With HSE06@PBE, we obtain for Cd2SnSiO6 (R3) (-3.6% biaxial strain in the (10-10) plane) a calculated minimum direct band gap of 3.490 eV. Calculations on In3GaTe4 (I422) (+3% biaxial strain in the (110) plane, other dimensions held) with HSEsol yield a calculated minimum direct band gap of 0.766 eV. Calculations on TiGeO4 (No. 65) (cell parameters taken from SnGeO4) with GW (G0W0@PBE) yield a calculated minimum direct band gap of 2.314 eV. Calculations on InTe (C2/m) with PBE0 (remark: doubtful: the step to a band edge, which was taken from another method's bands, may not hold here) yield a calculated minimum direct band gap of 1.210 eV. In experiments on InTe (tetragonal TlSe-type, I4/mcm), the band gap is 0.4 eV (77 K, scanning tunnelling spectroscopy).